{"compound": "MgLi2GeS4", "space_group": "I-42m", "method": "DD-r²SCANH", "computed band gap [eV]": 4.56}
{"compound": "Sc5GeS4", "space_group": "No. 87", "method": "SevenNet-l3i5 (machine-learned potential)", "bulk modulus [GPa]": 92}
{"compound": "SnHgZn2S4", "space_group": "No. 121", "system": "-2% equibiaxial strain in (001)", "method": "DFT-HSE06", "computed band gap [eV]": 1.88}
{"compound": "SmPd3B", "space_group": "No. 221", "method": "SevenNet-l3i5 (machine-learned potential)", "bulk modulus [GPa]": 134}
{"compound": "GaAsO4", "space_group": "No. 20", "method": "DFT (LDA)", "energy of formation [eV/atom]": -1.65, "experimental value": "GaAsO4 (P3121): formation enthalpy -240.6 kcal/mol (298 K)"}
{"compound": "Y2C3N6", "space_group": "No. 167", "system": "+3.6% equibiaxial strain in (0001)", "method": "DFT-HSE06", "volume [Å³/atom]": 17.1}
{"compound": "MnCo2Sn", "space_group": "No. 225", "method": "DFT-PBEsol", "lattice constant a [Å]": 5.900, "density [g/cm³]": 9.426, "mean distance to the nearest neighbour [Å]": 2.555, "shortest distance from Mn to its first shell of neighbours [Å]": 2.555, "longest distance from Mn to its first shell of neighbours [Å]": 2.555, "experimental value": "a = 5.984 Å (L2_1 Heusler)"}
{"compound": "Cs6OSe2", "space_group": "No. 164", "system": "external pressure of 0.5 GPa", "method": "DFT-PBEsol", "volume [Å³/atom]": 35.9}
{"compound": "CoAuCuBi3", "space_group": "P-3m1", "system": "on the lattice of CoAuCuSn3", "method": "DFT-PBEsol", "density of states within about 0.4 eV of the Fermi level [states/eV per atom]": 0.515}
{"compound": "LaFeIrSn2", "space_group": "No. 119", "method": "vdW-DF-cx", "remark": "not the ground state", "net moment [μB/atom]": 0.46}
{"compound": "V4MoGe3", "space_group": "I4/mcm", "method": "PET-MAD-S 1.6 (machine-learned potential)", "energy of formation [eV/atom]": -0.34}
{"compound": "Mn4Co8Sn3Si", "space_group": "No. 166", "method": "PET-OMat-S (machine-learned potential)", "energy of formation [eV/atom]": -0.19}
{"compound": "NaGaHfTe4", "space_group": "No. 8", "method": "DFT-HSE06", "remark": "doubtful: it includes the strain energy of another functional's geometry", "energy of formation [eV/atom]": -0.74}
{"compound": "ZrSe3", "space_group": "No. 63", "system": "external pressure of 1 GPa", "method": "rev-vdW-DF2", "volume [Å³/atom]": 23.2, "experimental value": "ZrSe3 (P21/m) at ambient pressure: volume 23.74 Å³/atom (diffraction)"}
{"compound": "RbF5", "space_group": "No. 141", "method": "optB88-vdW", "computed band gap [eV]": 0.99}
{"compound": "Ag3AuSe6", "space_group": "No. 2", "method": "DFT-PBEsol", "volume [Å³/atom]": 21.8}
{"compound": "Ba3SrTaNbO9", "space_group": "No. 156", "system": "+3% equibiaxial strain in (0001)", "method": "DFT-HSE06", "volume [Å³/atom]": 16.0}
{"compound": "Zr3TaC2", "space_group": "No. 6", "method": "HSEsol+SOC", "remark": "doubtful: it includes the strain energy of another functional's geometry", "energy relative to the P-3m1 order [meV/atom]": 1.635}
{"compound": "Fe3Au8", "space_group": "No. 12", "system": "spin-polarized, FM", "method": "DFT-PBEsol", "volume [Å³/atom]": 15.7}
{"compound": "rock salt CdO", "system": "-1% equibiaxial strain in (001)", "method": "DFT-r2SCAN", "volume [Å³/atom]": 12.9, "experimental value": "unstrained CdO (Fm-3m): volume 12.94 Å³/atom (diffraction)"}
{"compound": "TiMoReSe6", "space_group": "No. 156", "method": "LAK", "net moment [μB/atom]": 0.11}
{"compound": "Ta2Nb5", "space_group": "No. 139", "system": "+2% equibiaxial strain in (001)", "method": "DFT-PBEsol", "density of states within about 0.2 eV of the Fermi level [states/eV per atom]": 1.473, "energy relative to the unstrained cell [meV/atom]": 10.60, "mean in-plane stress, positive in tension [GPa]": 5.014}
{"compound": "Hf2RuAl3", "space_group": "P63/mmc", "system": "+3.6% uniaxial strain along [11-20]", "method": "r²SCAN+SOC", "density of states within about 0.4 eV of the Fermi level [states/eV per atom]": 0.678, "energy relative to the unstrained cell [meV/atom]": 13.35, "uniaxial stress, positive in tension [GPa]": 7.105}
{"compound": "SrTiO3", "space_group": "R3m", "method": "DFT-HSE06", "computed smallest direct gap [eV]": 3.781, "experimental value": "SrTiO3 (Pm-3m): smallest direct gap 3.85 eV (spectroscopic ellipsometry at room temperature)"}